[DFT (LDA)] 1T-TiSe2 [P-3m1], at 3 GPa: near-Fermi-level density of states (DOS, window half-width ≈ 0.2 eV) = 0.321 states/eV per atom, Fermi-surface average of vF = 4.826 10⁵ m/s
[DFT-PBE] CeAuSb₂ [P4/nmm] (remark: doubtful): near-Fermi-level density of states (DOS, window half-width ≈ 0.2 eV) = 1.112 states/eV per atom, spin polarisation of the electronic states near the Fermi level = 65.84 %
[DFT-PBEsol] Ni₂TeO [P4/mmm] (remark: not the ground state): net spin moment = 0.24 μB per atom
[DFT (r2SCAN)] TiTaO₄ [I4₁md]: near-Fermi-level density of states (DOS, window half-width ≈ 0.4 eV) = 0.303 states/eV per atom, spin polarisation of the electronic states near the Fermi level = 75.38 %, maximum local spin moment = 0.741 μ_B
[r2SCAN+rVV10] α-VSO₅, FM spin arrangement: net spin moment = 0.14 μB per atom
[PET-OMat-S (machine-learned potential)] IrRhCo₂ [Cm], ε = +2% along [010], all other strain components zero: strain energy per atom = 5.196 meV per atom, uniaxial normal stress (compression negative) = 6.600 GPa
[PBEsol+D3(BJ)] cubic AlP, (001) in-plane biaxial strain of -1.6%: atomic volume = 19.7 Å3/atom
[DFT-PBE] MgY2Te4 [P-6m2], +1% biaxial strain in the (0001) plane: lowest Γ-point phonon frequency excluding acoustic modes (imaginary reported as negative) = 29.73 cm^-1
[DFT-PBEsol] CsMnP [P4/nmm], (110)-layered antiferromagnetic order: near-Fermi-level density of states (DOS, window half-width ≈ 0.4 eV) = 0.977 states/eV per atom, maximum local spin moment = 1.725 μ_B, energy relative to the FM-initialized state = 113.9 meV per Mn atom [experiment: CsMnP (P4/nmm): ordered moment 3.55 μB (for Mn, at 5 K, by neutron diffraction, on a powder)]
[DFT-PBE] YIn2GaO6 [R3], +2% uniaxial strain along [1-100], other dimensions held (remark: doubtful): directionally averaged hole effective mass (harmonic mean) = 1.915 m_0
[DFT (LDA)] ZrO2 [Fm-3m]: atomic volume = 10.5 Å3/atom [experiment: volume 11.34 Å³/atom (diffraction)]
[DFT-PBEsol] fcc Sn, uniaxial [111] strain of -1.2%: computed band gap Eg = 0.00 eV [experiment: unstrained Sn (Fd-3m): band gap 0 eV (at an unstated temperature)]